Experiment gives MnO2 (rutile, P42/mnm) at ambient pressure an ordered moment of 2.34 μB (for Mn, neutron scattering). According to r2SCAN+rVV10, MnO$_2$ (P4$_2$nm) (at 4 GPa) has a directionally averaged hole effective mass (harmonic mean) of 1.693 mₑ and a largest on-site spin moment of 2.679 μB.

According to DFT (LDA), Sn$_2$GeSiO$_8$ (Pmmm) has a directionally averaged hole effective mass (harmonic mean) of 1.594 mₑ.

At the DFT-r2SCAN level, Hf$_3$ZrO$_8$ (P1) (-1.5% biaxial strain in the (001) plane) shows a directionally averaged hole effective mass (harmonic mean) of 2.153 mₑ, an energy difference ΔE with respect to the unstrained lattice of 7.441 meV atom⁻¹ and an avg. in-plane stress (+ = tension) of -6.811 GPa.

At the DFT (LDA) level, BaCaHf$_2$O$_6$ (P4/mmm) (remark: doubtful) shows a directionally averaged hole effective mass (harmonic mean) of 1.192 mₑ.

According to DFT-PBEsol, GeZr$_3$O$_8$ (C222) (remark: doubtful) has a directionally averaged hole effective mass (harmonic mean) of 4.707 mₑ.

At the r2SCAN+rVV10 level, Ca$_2$InTaO$_6$ (P4/mmm) shows a directionally averaged hole effective mass (harmonic mean) of 0.629 mₑ.

According to DFT (LDA), MoSSe (P3m1) (-0.75% biaxial strain in the (0001) plane) has a directionally averaged hole effective mass (harmonic mean) of 0.866 mₑ.

According to PBE+D3(BJ), Bi$_3$SbS$_6$ (R-3m) has a directionally averaged hole effective mass (harmonic mean) of 0.357 mₑ, a VRH shear modulus G of 24.01 GPa, an isotropic Young's modulus in the Voigt–Reuss–Hill (VRH) scheme of 59.34 GPa, a single-crystal elastic constant C11 of 96.65 GPa and a single-crystal elastic constant C12 of 27.36 GPa.

At the DFT-r2SCAN level, Cd2Zn2S3Se (R3m) (+3% uniaxial strain along [0001], other dimensions held) shows a directionally averaged hole effective mass (harmonic mean) of 0.413 mₑ, an energy difference ΔE with respect to the unstrained lattice of 7.241 meV atom⁻¹ and a σ (uniaxial, tension positive) of 3.523 GPa.

In the lab, unstrained NiCl2 (CdCl2 type, R-3m) shows an ordered moment of 2.11 μB (for Ni). According to vdW-DF-C09, CdCl2-type NiCl$_2$ (R-3m) (-3% biaxial strain in the (0001) plane, other dimensions held) has a directionally averaged hole effective mass (harmonic mean) of 1.113 mₑ, a largest on-site spin moment of 1.406 μB, an energy difference ΔE with respect to the unstrained lattice of 15.62 meV atom⁻¹ and an avg. in-plane stress (+ = tension) of -4.751 GPa.

At the DFT-PBE level, SrGeO$_3$ (R32) (at 5 GPa) shows a directionally averaged hole effective mass (harmonic mean) of 2.259 mₑ.

At the DFT-PBE level, ScIn$_2$AlO$_6$ (R3) (remark: doubtful) shows a directionally averaged hole effective mass (harmonic mean) of 2.289 mₑ.